compound, space group, system, experimental value, functional, theoretical energy band gap [eV]
HgIn2(P2S6)2, P2, -, -, r2SCAN+rVV10, 1.58
Cu2Al2Te3Se, C2, -, -, DD-r2SCANH with spin-orbit coupling, 2.07
chalcopyrite cadmium germanium arsenide, I-42d, start: HSE06, band gap = 0.55 eV (chalcopyrite), GW (G0W0 from HSE06), 0.52
LiCdAlP2, I2_12_12_1, -, -, an optimally tuned hybrid with spin-orbit coupling, 2.26
AgBi4S7, Cm, -, -, r2SCAN+rVV10, 0.00
SnMo2O8, P-31c, -, -, r2SCAN+rVV10, 4.01
V2O5 (vanadium pentoxide), P4, -, V2O5 (Pmmn): band gap = 2.23 eV, DFT (r2SCAN), 1.39
orthorhombic palladium disulfide, -, -, band gap = 0.7 eV, r2SCAN+rVV10, 0.07
KSc21Te32, P2/m, -, -, hybrid DFT (HSE06), 0.70
(CO2)3(BCl3), P1, -, -, hybrid DFT (HSE06), 6.20
Si15As16P2S15, P1, -, -, rev-vdW-DF2, 0.20
Na2LiBiO4, P42/mnm, -, -, an optimally tuned hybrid with spin-orbit coupling, 3.02
Hf5Ga2B8, P-6m2, -, -, DFT (r2SCAN), 0.00
Lu2O2(CO3), Cmcm, -, -, DD-RSH-CAM with spin-orbit coupling, 8.05
α-nickel molybdate, C2/m, -, "optical gap = 2.81 eV (powder, UV-Vis diffuse reflectance)", hybrid DFT (HSE06), 4.07
Mg3VS4, P-3m1, -, -, hybrid DFT (HSE06), 2.66